Simulation summary

HSE06 hybrid DFT gives orthorhombic Ga3ZrHf2 (space group Cmmm) (+2.25% biaxial strain in (001), no Poisson relaxation) a calculated band-gap energy of 0.00 eV.
MACE-MPA-0 (machine-learned potential) gives MgCu2SnOSe3 (space group Cm) a VRH shear modulus G of 18.46 GPa, a modulus of elasticity (Hill average) of 49.54 GPa, a Poisson's ratio (Voigt–Reuss–Hill average) of 0.342, a longitudinal sound velocity v_l (polycrystalline) of 3.874 km/s, a polycrystalline shear wave velocity of 1.900 km/s and a Debye temperature from elastic wave velocities of 229.4 K.
GGA-PBEsol predicts that orthorhombic CoLi3O4 (space group Cmmm) (remark: not the ground state) has a ΔE_f of -1.54 eV/atom.
GGA-PBEsol gives hexagonal BaCsCO3F (space group P-6m2) a volume of 19.3 Å3/atom.
OFR2 predicts that trigonal ordered Sc0.5Al0.5N (space group P3m1) (under biaxial strain of -1% in the (11-20) plane) has a volume of 12.2 Å3/atom.
HSE06 hybrid DFT predicts that Cr2GaC (space group C2/m) (remark: doubtful) has a ΔE_f of 0.07 eV/atom.
HISS predicts that TiCu2Al (space group Fm-3m) (-1% biaxial strain in the (110) plane) has a volume of 13.2 Å3/atom. Experiment gives unstrained TiCu2Al (Fm-3m) a volume of 13.66 Å³/atom (diffraction).
HSE12s predicts that orthorhombic Ga2InRu6Nb3 (space group Immm) has an alloy formation enthalpy from the Fm-3m parent compounds NbRu2Ga and NbRu2In of 9.441 meV per atom.
GGA-PBEsol gives orthorhombic ScCa2C3 (space group Immm) (at the lattice parameters of Ca2ScO3) a calculated band-gap energy of 0.00 eV.
r2SCAN meta-GGA gives monoclinic Au3ScY2O6 (space group C2/m) a volume of 15.5 Å3/atom.
HSE12s predicts that YAuZnAl2 (space group I4mm) has an average DOS within approximately ±0.2 eV of the Fermi level of 0.332 states/eV per atom.
r2SCAN+rVV10 gives CoPt8 (space group I4/mmm) (+1.5% biaxial strain in the (001) plane, other dimensions held) a calculated band-gap energy of 0.00 eV.